formula  space group  case  observed  functional  remark  result
Al6 W1 Zr1  No. 123  -  -  EAM (force field)  doubtful: it relaxed to a cell whose proportions differ from the given one's by over 8%  elastic constant C44 15.72 GPa; Poisson's ratio (Hill average) 0.427; longitudinal speed of sound in a polycrystal 4.429 km/s; transverse speed of sound in a polycrystal 1.580 km/s; elastic Debye temperature 205.7 K
Cu1 S2 Sc1  No. 156  under uniaxial strain of +0.8% in the [0001] direction  unstrained Cu1 S2 Sc1 (P3m1): smallest direct gap 2.3 eV (optical absorption)  B3LYP  -  computed smallest direct gap 2.835 eV
Al1 Cu1 Ti1  No. 107  -  -  DFT (PBEsol)  -  elastic Debye temperature 486.7 K
PdNiSi4  P4/mmm  on the lattice of CoNiSi4  -  r2SCAN meta-GGA  -  density of states within about 0.2 eV of the Fermi level 0.232 states/eV per atom; Drude plasma energy (mean over directions) 4.636 eV; Drude plasma energy (in the basal plane) 4.515 eV; Drude plasma energy (along c) 4.867 eV; resistivity times mean free path, ρλ (mean over directions) 17.74 10⁻¹⁶ Ω m²; resistivity times mean free path, ρλ (in the basal plane) 19.27 10⁻¹⁶ Ω m²